Simulation summary

With DFT-PBEsol, we obtain for a (110) film of WGeSi (about 9 Å thick, with Ta for the outermost Ge) a WF of 4.62 eV.
Calculations on La3Ac in Pm-3m with DFT (r2SCAN) yield a formation energy of 0.01 eV/atom.
Calculations on a freestanding sheet of WSeTe in Pm (1L) with DFT (LDA) yield an ionization energy of 5.21 eV.
Calculations on the (100) surface plane of β-Li2SO4 (t_film = 8.1 Å) with r2SCAN+D4 yield an electron affinity χ of 0.97 eV.
With GLLB-SC, we obtain for a freestanding sheet of WSSe in P-3m1 (1L) a calculated energy band gap of 2.44 eV. As measured, WSSe (P3m1) has an optical gap of 1.89 eV (film, 1 layer, 4 K, reflectance contrast and photoluminescence).
With hybrid DFT (HSE06), we obtain for the (11-20) surface plane of CuInTe2 in P3m1 (t_film = 6.6 Å) a calculated energy band gap of 1.12 eV. Experimentally, bulk CuInTe2 (I-42d) has a band gap of 0.95 eV.
With DFT-PBE, we obtain for Sc2Ga2YN5 in I-4m2 a calculated energy band gap of 1.96 eV.
With rSCAN, we obtain for Sc2NiAl3 in P-3m1 (remark: doubtful: it includes the strain energy of another functional's geometry) a formation energy of -0.40 eV/atom.
With MACE-MPA-0 (machine-learned potential), we obtain for GaIn3O6 in R3 a formation energy of -1.77 eV/atom.
Calculations on the (010) surface plane of Ta3CN2 in Amm2 (t_film = 4.6 Å) with DFT-PBE yield a surface formation energy of 3.12 J/m².
With DFT (r2SCAN), we obtain for the (110) surface of WSnTe4 in Imma (5.6 Å film) a surface formation energy of 0.15 J/m².
With DFT-PBEsol, we obtain for cuprite (Cu2O) a V/N of 12.6 Å³/atom. Experimentally, it has a volume of 12.96 Å³/atom (diffraction).